HSE06 gives AuHgGa₂ [Cmcm, no. 63] a calculated band gap of 0.0 eV. SevenNet-0 (machine-learned potential) predicts that ordered Rb₀.₅Li₀.₅HBrCl [C2, no. 5] (-2.4% [010] uniaxial strain) has a cell volume per atom of 27 Å^3/atom. HSE06 predicts that Zr₂AgAuZn₄ [Amm2, no. 38] has a DOS near E_F (about ±0.2 eV) of 0.390 states/eV per atom. In the lab, unstrained MgSe (zinc blende, F-43m) shows a band gap of 4.05 eV (300 K). HISS+SOC gives zinc-blende magnesium selenide (+3.38% shear deformation between [001] and [110]) a calculated E_g (direct) of 3.848 eV and a directionally averaged hole effective mass (harmonic mean) of 0.555 m_0. mBJ predicts that MgMnO2 [P21/m] (+2.25% shear strain between [100] and [010]) has a maximum site-projected spin moment of 4.466 μB. r2SCAN predicts that ordered LuMo₀.₅W₀.₅N₃ [R3, no. 146] has a cell volume per atom of 12 Å^3/atom. RPA@r2SCAN predicts that VAg2 [C2/m] has a heat of formation of 0.3 eV per atom. GFN1-xTB (tight binding) predicts that GeC (germanium carbide) [R3m, no. 160] has a cell volume per atom of 12 Å^3/atom. MACE-MPA-0 (machine-learned potential) predicts that VNi₂Ga [P4/mmm, no. 123] has a heat of formation of -0.3 eV per atom. r2SCAN gives In3Ga3Al4P6As4 [Cm] a heat of formation of -0.5 eV per atom. PBEsol gives In₄P [P-3m1, no. 164] a calculated band gap of 0.0 eV. PET-MAD-S 1.6 (machine-learned potential) predicts that ordered Nb₀.₃Ta₀.₇ [C2/m, no. 12] has a cell volume per atom of 18 Å^3/atom. LDA predicts that Zr₃CuN [Cmcm, no. 63] (remark: doubtful: it includes the strain energy of another functional's geometry) has a heat of formation of -1.0 eV per atom. r2SCAN gives ordered GaP₀.₅Sb₀.₅ [P3m1, no. 156] (P3m1 ordering, 50% unlike pairs) a cell volume per atom of 24 Å^3/atom. HSE06 predicts that BeZrIrAl [F-43m, no. 216] has a median of the optical transition energies of 3.344 eV. PBEsol gives Heusler DyPd₂Pb a cell volume per atom of 19 Å^3/atom. HSE06+D3 predicts that CdClI [P2₁/m, no. 11] (+2.4% [001] uniaxial strain) has a lattice parameter a of 6.822 Å, a unit cell dimension b of 4.082 Å, a c of 7.121 Å, a theoretical density of 4.629 g cm⁻³, a mean NN distance of 2.779 Å and a distance from cadmium to the closest atom in its first coordination shell of 2.687 Å. As measured, TiO2 (Pbcn) has a = 4.531, b = 5.501, c = 4.906 Å (powder, on the paper's own axes) and a density of 4.329 g/cm³ (TiO2 II (α-PbO2 type)). r2SCAN gives titanium dioxide-II a lattice parameter a of 4.550 Å, a unit cell dimension b of 5.515 Å, a c of 4.909 Å, a theoretical density of 4.306 g cm⁻³, a mean NN distance of 1.880 Å and a shortest interatomic distance involving Ti of 1.880 Å. HSE06 gives Cs₂NaFeBr₆ [Fm-3m, no. 225] (remark: not the ground state) a cell volume per atom of 33 Å^3/atom. rVV10 gives VNiCl₄I₂ [C2/m, no. 12] a minimum optical phonon frequency ω_min at the Γ point (imaginary modes negative) of 42.57 cm^-1. rev-vdW-DF2 predicts that PtNO₂F₆ [Cmmm, no. 65] (+1.6% [010] uniaxial strain) has a net magnetization of 0.1 μ_B/atom. r2SCAN gives PuIn₂ [P6/mmm, no. 191] (remark: not the ground state; doubtful: it relaxed to a cell whose proportions differ from the given one's by over 8%) a DOS near E_F (about ±0.2 eV) of 1.208 states/eV per atom, an avg. Fermi velocity v_F of 2.377 10⁵ m/s, a spin polarisation in the vicinity of the Fermi level of 57.92 % and a maximum site-projected spin moment of 5.613 μB. evGW0@r2SCAN gives AlIn₂Se₃ [P1, no. 1] (+1.2% [010] uniaxial strain) a calculated band gap of 2.1 eV. r2SCAN gives Ta₂Se₃ [P2₁/m, no. 11] ((100) in-plane biaxial strain of -0.75%) a calculated band gap of 0.0 eV.